Q: What does DFT (PBE) give for Na₂CrFeF₆ (sodium chromium iron fluoride) in No. 12 (-1% biaxial strain parallel to (001))?
A: The lattice parameter a is 10.26 Å, the cell length b is 3.179 Å, the unit-cell edge length c is 7.551 Å, the mass per unit volume is 3.612 g/cm^3, the mean nearest-neighbour (NN) spacing is 2.118 Å and the shortest F–neighbor distance in the first coordination shell is 1.969 Å.

Q: What does PET-OMAD-S (machine-learned potential) give for LaScP (lanthanum scandium phosphide) in No. 139 (remark: without LO-TO splitting)?
A: The ω_max(Γ) is 325 cm^-1.

Q: What does DFT (PBEsol) give for GeSi₃O₈ in No. 47 (+1.6% biaxial strain parallel to (001))?
A: The harmonic average of the effective mass of holes over crystal directions is 1.253 m_0, the strain energy is 9.573 meV atom⁻¹ and the ⟨σ_∥⟩ (tension positive) is 11.81 GPa.

Q: What does PBE+D3(BJ) give for BiTaS₂Se₂ in No. 8 (ε_[010] = +1.5%, uniaxial)?
A: The lattice parameter a is 12.21 Å, the cell length b is 3.643 Å, the unit-cell edge length c is 6.604 Å, the mass per unit volume is 6.999 g/cm^3, the mean nearest-neighbour (NN) spacing is 2.543 Å and the shortest S–neighbor distance in the first coordination shell is 2.315 Å.

Q: What does SevenNet-0 (machine-learned potential) give for Ga₂ScAlO₆ (gallium scandium aluminum oxide) in No. 146?
A: The bulk modulus B is 195 GPa.

Task: estimate the DFT (PBE) result for Cs₂AgAlBr₆ (cesium silver aluminum bromide) in No. 225.
Answer: atomic volume 33 Å3/atom

Task: estimate the DFT-LDA result for V in Im-3m.
Answer: stiffness matrix element C44 9.54 GPa, Poisson's ratio (Hill) 0.439, aggregate compressional wave velocity V_P 5.998 km s⁻¹, transverse wave speed c_T in a polycrystalline solid 1.981 km s⁻¹ and θ_D^el 288.8 K
When it is measured, the C44 is 42.6 GPa (bcc, 298 K), the Poisson's ratio is 0.36 (bcc), the longitudinal speed of sound is 6 km/s (polycrystal, 293 K), the transverse speed of sound is 2.78 km/s (polycrystal, 295 K, ultrasonic interferometry) and the Debye temperature is 380 K (low-temperature value).

Task: estimate the PBE+D3(BJ) result for AgO₄I in No. 121 (+1% biaxial strain parallel to (001)).
Answer: lattice parameter a 5.262 Å, unit-cell edge length c 7.027 Å, mass per unit volume 5.100 g/cm^3, mean nearest-neighbour (NN) spacing 1.917 Å, shortest I–neighbor distance in the first coordination shell 1.808 Å and longest I–X distance (X = first-shell neighbor) 1.808 Å
Experimentally, unstrained AgO4I (I41/a) has a density of 5.57 g/cm³.

Q: What does GLLB-SC give for Zn₃SSe₂ in No. 156 (ε_[11̄00] = +1%, uniaxial)?
A: The average electron effective mass is 0.15 m_0.

Q: What does DFT (PBEsol) give for TaNb intermetallic in No. 65 (applied [010]–[001] shear of +0.75%)?
A: The density of electronic states g(E) within roughly 0.2 eV on either side of the Fermi level is 1.381 states/eV per atom, the mean Fermi speed is 5.444 10⁵ m/s, the strain energy is 0.157 meV atom⁻¹ and the shearing stress is 0.430 GPa.

Q: What does PET-MAD-S 1.6 (machine-learned potential) give for La₂Ru₆SiGe₃ in No. 187 (-1.2% biaxial strain parallel to (0001))?
A: The atomic volume is 17 Å3/atom.

Q: What does PBE0@PBE give for Mo₂S₃Se in No. 156 (ε_[112̄0] = +1.2%, uniaxial)?
A: The theoretical energy gap is 1.8 eV.
In the lab, Mo2S3Se (alloy, P63/mmc) shows an optical gap of 1.79 eV (1 layer, photoluminescence).

Task: estimate the DFT (PBE) result for Fe₉PtNi₂ intermetallic in No. 123 (10 GPa).
Answer: density of electronic states g(E) within roughly 0.4 eV on either side of the Fermi level 1.325 states/eV per atom, electron spin polarization in an energy window around E_F 11.05 % and highest spin magnetic moment among all atomic sites 2.326 μ_B

Task: estimate the RPBE result for MgCdZn₃S₅ (magnesium cadmium zinc sulfide) in No. 160 (remark: doubtful: it includes the strain energy of another functional's geometry).
Answer: E_form -0.8 eV per atom

Task: estimate the DFT (PBE) result for rock-salt TiC in Fm-3m.
Answer: atomic volume 10 Å3/atom
Experiment gives TiC (Fm-3m) a volume of 10.13 Å³/atom (diffraction).

Task: estimate the rev-vdW-DF2 result for ZnSnSe₂ (zinc tin selenide) in No. 99.
Answer: mass per unit volume 5.391 g/cm^3, mean nearest-neighbour (NN) spacing 2.636 Å, lattice parameter a 5.067 Å, unit-cell edge length c 16.41 Å and mean Se-site bond distance (CN = 4) 2.716 Å

Task: estimate the LAK result for D019 V₃Sn.
Answer: density of electronic states g(E) within roughly 0.2 eV on either side of the Fermi level 1.003 states/eV per atom

Q: What does DFT (PBEsol) give for AgAsO₂ in No. 5 (+1.5% [001] uniaxial strain, lateral dimensions fixed)?
A: The lowest ω_opt(Γ) (< 0 if imaginary) is 48.88 cm^-1, the orientationally averaged electronic relative permittivity ε_r,∞ is 4.596 and the long-wavelength index of refraction (isotropic average) is 2.144.

Task: estimate the PBE+U result for CdZnCrO₄ (cadmium zinc chromium oxide) in No. 95.
Answer: total magnetic moment per atom 0.3 μB/atom

Q: What does DFT (PBE) give for AgInSn in I4mm (remark: doubtful: it includes the strain energy of another functional's geometry)?
A: The E_form is 0.1 eV per atom.

Task: estimate the DFT (PBE) result for AuAg9In2 in Cmmm.
Answer: longest Au–X distance (X = first-shell neighbor) 2.971 Å

Task: estimate the DFT (PBEsol) result for NbSiC2 in R3m.
Answer: E_form 0.1 eV per atom

Q: What does DFT (PBEsol) give for SiSn in P3m1?
A: The stiffness matrix element C44 is 28.91 GPa, the Poisson's ratio (Hill) is 0.256, the empirical Vickers hardness estimate is 5.424 GPa, the aggregate compressional wave velocity V_P is 4.912 km s⁻¹, the transverse wave speed c_T in a polycrystalline solid is 2.814 km s⁻¹ and the θ_D^el is 310.8 K.

Q: What does PET-OMat-S (machine-learned potential) give for SC16 GaAs in Pa-3 (at 2 GPa) (remark: without LO-TO splitting)?
A: The ω_max(Γ) is 246 cm^-1.
Experimentally, GaAs (F-43m) at ambient pressure has a highest zone-centre phonon of 269.1 cm⁻¹ (polycrystal, 295 K, micro-Raman).

Q: What does PET-MAD-S 1.6 (machine-learned potential) give for wurtzite BP (5 GPa) (remark: without LO-TO splitting)?
A: The ω_max(Γ) is 835 cm^-1.
In experiments on BP (zinc blende, F-43m) at ambient pressure, the highest zone-centre phonon is 794 cm⁻¹ (300 K, Raman scattering).

Task: estimate the PET-OMat-S (machine-learned potential) result for Al5PSb4 in R3m.
Answer: E_form -0.2 eV per atom

Task: estimate the PBE+D3(BJ) result for SbTe in No. 164.
Answer: stiffness matrix element C44 46.39 GPa

Task: estimate the DFT (PBE) result for trigonal Te (+0.75% biaxial strain parallel to (101̄0)).
Answer: unit-cell edge length c 6.002 Å, mass per unit volume 6.007 g/cm^3, mean nearest-neighbour (NN) spacing 2.891 Å, shortest Te–neighbor distance in the first coordination shell 2.891 Å, longest Te–X distance (X = first-shell neighbor) 2.896 Å and out-of-plane strain normal to (101̄0) -0.878 %
In experiments on unstrained Te (A8, P3121), a = 4.45, c = 5.88 Å. In experiments on unstrained Te (hexagonal-rhombohedral, P3121), the density is 6.25 g/cm³.

Task: estimate the DFT (PBEsol) result for O3-type NaCrS₂.
Answer: stiffness matrix element C44 33.77 GPa, highest spin magnetic moment among all atomic sites 2.681 μ_B, Poisson's ratio (Hill) 0.250, aggregate compressional wave velocity V_P 5.937 km s⁻¹, transverse wave speed c_T in a polycrystalline solid 3.427 km s⁻¹ and θ_D^el 437.4 K
In experiments on NaCrS2 (R-3m), the ordered moment is 2.48 μB (for Cr, powder neutron diffraction).

Q: What does PET-OMAD-S (machine-learned potential) give for CdHgZn₂Te₄ (cadmium mercury zinc telluride) in No. 160 (+1.5% biaxial strain parallel to (0001))?
A: The atomic volume is 32 Å3/atom.

Task: estimate the HSE06 hybrid DFT result for Pb₄SSe₂Te in No. 12.
Answer: theoretical energy gap 0.8 eV

Q: What does PBEsol+D3(BJ) give for wurtzite CdTe in P63mc (started as wurtzite)?
A: The atomic volume is 33 Å3/atom.
Experimentally, CdTe (F-43m) has a volume of 34.01 Å³/atom (diffraction).